According to DFT (PBEsol), SnTiTe [P3m1, trigonal] has a theoretical band gap of 0.00 eV.
According to PBE0@PBE, ordered GaP0.25As0.75 [Pmm2, orthorhombic] has a theoretical band gap of 2.26 eV. In the lab, GaP0.25As0.75 (alloy, F-43m) shows a band gap of 1.72 eV (film, photoluminescence).
At the RPBE level, OsK2Cl5Br [I4mm, tetragonal] shows a theoretical band gap of 0.00 eV.
At the HSE06@PBE level, GaIn5P6 [Pm, monoclinic] (-1.5% uniaxial strain along [010]) shows a theoretical band gap of 1.48 eV.
At the DFT (r2SCAN) level, FeB2 [Pnma, orthorhombic] shows a theoretical band gap of 0.55 eV.
At the DFT (r2SCAN) level, MnCuO2 [P-1, triclinic] (at 3 GPa) shows a theoretical band gap of 0.82 eV.
According to HSE06@PBE, ordered Mg0.875Zn0.125O [P2/m, monoclinic] has a theoretical band gap of 5.46 eV.
According to DFT (PBEsol), In3AlN4 [R3m] (-3% biaxial strain in the (10-10) plane, other dimensions held) has a theoretical band gap of 0.19 eV.
According to hybrid DFT (HSE06), a free-standing 2D crystal of ZrSSe (on the lattice of PtSSe) has a theoretical band gap of 1.04 eV.
At the DFT (PBEsol) level, CsRbBi2F8 [P2/m] (+1% biaxial strain in the (010) plane, other dimensions held) shows a theoretical band gap of 4.55 eV.
According to DFT (PBE), AlRuTi5C3 [R3m, rhombohedral] (+3% uniaxial strain along [0001], other dimensions held) has a theoretical band gap of 0.00 eV.
According to WC, CdO [Fm-3m, cubic] (at 12 GPa) has a theoretical band gap of 0.00 eV. Experiment gives CdO (Fm-3m) at ambient pressure an optical gap of 2.5 eV.
According to DFT (PBE), AlTiNbC [P-3m1, trigonal] has a theoretical band gap of 0.00 eV.
According to PBE0@PBE, ZB GaAs has a theoretical band gap of 1.42 eV. As measured, GaAs (F-43m) has a band gap of 1.43 eV (zincblende).
According to PBEsol+D3, BiOI [Pnma] has a theoretical band gap of 1.97 eV. As measured, BiOI (matlockite, P4/nmm) has a band gap of 1.74 eV (indirect).
According to GW (G₀W₀@PBEsol), ordered Sn0.25Ge0.75Se [Pm, monoclinic] has a theoretical band gap of 0.81 eV.
According to HSE06@PBE, ordered ZnS0.5Se0.5 [P3m1, trigonal] (-3% biaxial strain in the (0001) plane) has a theoretical band gap of 2.50 eV.
At the DFT (PBE) level, RbP2BiSe6 [P2_1, monoclinic] (on the lattice of KP2BiSe6) shows a theoretical band gap of 1.78 eV.
At the LDA+SOC level, TiCs2F6 [P-3m1, trigonal] (+1.5% biaxial strain in the (0001) plane) shows a theoretical band gap of 5.01 eV.
According to DFT (PBEsol), TiHgCs2F6 [Fm-3m, cubic] (at 3 GPa) has a theoretical band gap of 1.80 eV.
According to B3LYP, cubic Ag2O (-2.4% biaxial strain in the (001) plane, other dimensions held) has a theoretical band gap of 1.64 eV. Experiment gives unstrained Ag2O (Pn-3m) a band gap of 1.46 eV.
According to PBE+D3, ordered Mg0.25Zn0.75S [Cm, monoclinic] has a theoretical band gap of 2.30 eV. Experimentally, Mg0.25Zn0.75S (alloy, P63mc) has a band gap of 3.95 eV (film, 300 K, optical transmission).
At the hybrid DFT (HSE06) level, Sr3TeO6 [R-3] shows a theoretical band gap of 5.11 eV.
According to SCAN, Ba3ZrTi2O9 [P4mm] (+2% biaxial strain in the (001) plane, other dimensions held) has a theoretical band gap of 2.04 eV.